Computed values

r²SCAN gives monoclinic V8Mo4Cr (space group C2/m) a superconducting gap variation across the Fermi surface (r2SCAN, SOC-corrected where applicable) of 31 %, a clean-limit λL (r2SCAN, SOC-corrected where applicable) of 54 nm, a coherence length ξ of the defect-free superconductor from r2SCAN, with any correction for spin-orbit interaction of 65 nm, a λep⟨(ħω)²⟩ of 388 meV² and an α²F-weighted log-average phonon energy from r2SCAN, including any correction for SOC of 19.5 meV.

r2SCAN+rVV10 predicts that trigonal Sc4AsTe3 (space group P-3m1) has a bulk modulus K of 76 GPa.

Meep, on r2SCAN+U with the gap of HSE06 gives orthorhombic La3FeO6 (space group Cmc21) a polarization extinction ratio (PER) of the wire grid at 365 nm of 0.0 dB and a 365 nm transmittance as a wire-grid polarizer of 96 %.

r²SCAN predicts that platinum cobaltate delafossite has a ⟨ε2^inter⟩ (λ = 800–2500 nm) of 9.9, an average 700–1350 nm optical absorption per particle volume for a small spherical nanoparticle in water of 7.1 μm² per μm³ and an average 400–700 nm optical absorption per particle volume for a small spherical nanoparticle in water of 16.5 μm² per μm³.

r2SCAN, from the optical spectrum predicts that tetragonal Sm2MgGe2 (space group P4/mbm) has a plasma frequency of the Drude term of 2.56 eV.

r²SCAN predicts that monoclinic Zn2Al2S5 (space group C2) (temperature: 300, grain: 20) has a κph ∥ c (300 K, BTE, r2SCAN) of 9.55 W/m·K.

r²SCAN gives orthorhombic CaNiSn2 (space group Cmcm) a calculated density of 6.08 g cm⁻³, an E_compound − E_competing phases of 11 meV atom⁻¹, a crystal binding energy relative to isolated atoms of 3.76 eV atom⁻¹ and a D(EF) of 0.41 per eV per atom.

r²SCAN gives Co2AlO4 (space group Imma) a largest site-resolved magnetic moment of 2.39 Bohr magnetons, a spontaneous magnetization of 0.00 T and a ferromagnetic stabilization energy relative to the lowest competing magnetic order of -19 meV per magnetic atom.

HSE predicts that ScAlCO (space group R-3m) has an average volume per atom of 11.6 Å³ per atom. In experiments on it, the volume is 11.55 Å³/atom (293 K, diffraction).

HSE predicts that monoclinic Bi2Si2O7 (space group C2/m) has a net magnetic moment μ of 0.00 Bohr magnetons per atom.

r²SCAN gives cubic HfTaTc2 (space group Fm-3m) a spectral width of the hyperbolic region of 0.00 eV, a chroma √(a*² + b*²) of 6, a color coordinate L* of 77, an a* value of -3, a b* color value (+ yellow, − blue) of -6 and a minimum plasma energy over polarizations of 6.55 eV.

r²SCAN gives tetragonal Ba2ThTiO6 (space group P4/mmm) a net magnetic moment μ of 0.00 Bohr magnetons per atom.